Simulation summary

| Formula | Symmetry | Case | Functional | Remark | Volume per atom [Å³/atom] | experiment |
|---|---|---|---|---|---|---|
| SiCl3 | R-3 | - | LDA | - | 25.4 | - |
| La₂Pt₃ZnSb₄ | #115 | - | r²SCAN | - | 23.2 | - |
| Na₄NiPtSe₄ | #8 | - | SevenNet-l3i5 (machine-learned potential) | - | 22.7 | - |
| cubic BaTiO3 | Pm-3m | - | HSE | - | 12.6 | volume = 12.86 Å³/atom (diffraction) |
| Fe₃Ir₂Pt₄Ni₃ | #10 | - | PET-OMat-S (machine-learned potential) | - | 13.5 | - |
| Cu₂MnSiSe₄ | #31 | - | GGA-PBEsol | - | 21.1 | - |
| MoAu₅ | #189 | +2% isotropic strain within the (0001) plane | HSE | doubtful: the cells may be in different spin or electronic states, so their differences needn't come from the stated change | 17.7 | - |
| UCuSn | #194 | - | GGA-PBEsol | - | 19.1 | - |
| LaY₂RhPd₂Sn₃ | #38 | - | GGA-PBEsol | - | 21.6 | - |
| Ga₂SeS | #10 | - | MACE-MPA-0+D3(BJ) (machine-learned potential) | - | 23.5 | - |
| Ru₄PtNi | #8 | ordered Cm structure with 38% unlike-atom pairs | GGA-PBEsol | - | 13.2 | - |
| HfTi₃P₂ | #107 | - | MS-PBEl | - | 15.4 | - |